DFT results

rhombohedral Fr2O (francium oxide) in R-3m, #166, (0001) surface by HSE06, as a correction to r2SCAN+rVV10 → ionisation energy by HSE06 at the most stable face 2.54 eV, electron affinity by HSE06 0.88 eV
triclinic Al10FeMo9O30 in P1, #1 by r2SCAN+U → bulk modulus 136 GPa
trigonal HfPd2Pt6 in P-31m, #162 by DFT-r2SCAN → volume 15.6 Å³/atom
Zn2InTaO6 in R3 by DFT-HSE06 → calculated band gap 4.65 eV
monoclinic CoLi2O3 in C2/m, #12 by r2SCANh → formation energy -1.74 eV/atom
monoclinic GeS2 (germanium disulfide) in Pm, #6 by r2SCAN+rVV10 → volume 22.2 Å³/atom [observed: GeS2 (I-42d): volume 22.88 Å³/atom (diffraction)]
orthorhombic Ba2GaScSe5 in Cmc2_1, #36 by DFT-r2SCAN → calculated least direct gap 1.63 eV, calculated band gap with spin-orbit coupling 1.51 eV
(100) silver nitrate phase II surface, alternative termination by r2SCAN+rVV10 → surface energy 0.36 J/m2
Li3TaTe4 in I-42m by r2SCAN+rVV10 → formation energy -0.70 eV/atom
LiHfCu4 in F-43m by DFT-r2SCAN → magnetic moment 0.00 μB/atom
orthorhombic PbSe (lead selenide) in Cmcm, #63 by DFT-r2SCAN → density-of-states mass of the electrons 0.31 mₑ, density-of-states mass of the holes 0.94 mₑ, mean hole mass in r2SCAN 0.22 mₑ, electrons' least distance to the next band, among the states near their edge 0.44 eV, electron mass in the lightest direction 0.15 mₑ, electron mass in the heaviest direction 0.20 mₑ [observed: PbSe (Fm-3m): electron mass 0.07 m_e (300 K); PbSe (halite, Fm-3m): hole mass 0.34 m_e]
(001) tetragonal Cs2Se2Zn surface in I4/mmm, #139 by r2SCAN+rVV10 → surface energy 0.15 J/m2
ScNiAl2 in Cmcm, (170) surface, no spin by DFT-r2SCAN → work function 3.58 eV
tetragonal BaOsSc2 in P4/nmm, #129 by DFT-r2SCAN → volume 34.2 Å³/atom
tetragonal GeHf9Si4 in I4/mcm, #140 by DFT-r2SCAN → magnetic moment 0.00 μB/atom
rhombohedral C4CsSb3Zr6 in R-3m, #166 by DFT-r2SCAN → calculated band gap 0.00 eV
triclinic CsFMoO6W in P1, #1 by r2SCAN+rVV10 → density 5.55 g/cm³, energy above competing phases -2 meV/atom, cohesive energy 5.74 eV/atom
monoclinic Ag2CsS2Se2V in P2, #3 by DFT-r2SCAN → formation energy -0.79 eV/atom
tetragonal Al2BrI2P in I-42d, #122 by DFT-HSE06 → calculated least direct gap 3.20 eV
tetragonal CaCuF4 in I4/mcm, #140 by r2SCAN+rVV10 → magnetic moment 0.00 μB/atom
hexagonal Rb3S32Ta3W13 in P-6, #174 by r2SCAN+rVV10 → density 5.71 g/cm³, energy above competing phases 8 meV/atom, cohesive energy 5.66 eV/atom
rhombohedral F8S in R-3, #148 by r2SCAN+rVV10 → shear modulus 3 GPa, Young's modulus 9 GPa
cubic Au3Li in Pm-3m, #221 by DFT-r2SCAN → formation energy -0.37 eV/atom
tetragonal Nd3O16Pa4Pm in P-4m2, #115 by DFT-r2SCAN → density 8.94 g/cm³, energy above competing phases 22 meV/atom
tetragonal Al8HfNi6Pt4Zn in I4/mmm, #139 by DFT-PBEsol → bulk modulus 188 GPa
hexagonal Cu4NaO16Rh8 in P-6m2, #187 by DFT-r2SCAN → formation energy -0.88 eV/atom
tetragonal BeIn2Li2Mg3Te8 in P-4, #81 by derived from HSE06, and from the study of doping limits (r2SCAN+rVV10, against HSE06's band edges) → span between the two doping limits 0.64 eV
tetragonal AlLiMg2Te4 in I-42m, #121 by r2SCAN+rVV10 → density 3.87 g/cm³, energy above competing phases 4 meV/atom, cohesive energy 3.29 eV/atom
tetragonal Zr2Si (dizirconium silicide) in I4/mcm, #140 by DFT-r2SCAN → bulk modulus 132 GPa
rhombohedral BaN4TaTiZr in R3m, #160 by DFT-r2SCAN → calculated band gap 0.00 eV
X2 phase yttrium orthosilicate by DFT-r2SCAN → formation energy -3.66 eV/atom [observed: formation enthalpy -2868 kJ/mol (high-temperature drop solution calorimetry)]
SrLa2W2ReN9 in P-1 by DFT-r2SCAN → formation energy -0.98 eV/atom